Calculated properties

When ZrHf3N4O2 in Amm2 is calculated with PBEsol, the calculated band gap is 1.7 eV.

We ran WC on Al9Cu4Ni2 in P-3m1 (at p = 20 GPa) and found that its calculated band gap is 0.0 eV.

We ran r²SCAN0 on SnGeS4 in P-42c (with the lattice vectors of SnGeSe4) and found that its calculated band gap is 3.2 eV.

When SrPbO3 (strontium plumbate) in I4/mcm is calculated with HSE12s, the calculated band gap is 1.0 eV. Experiment gives SrPbO3 (Pnma) a band gap of 1.76 eV (optical).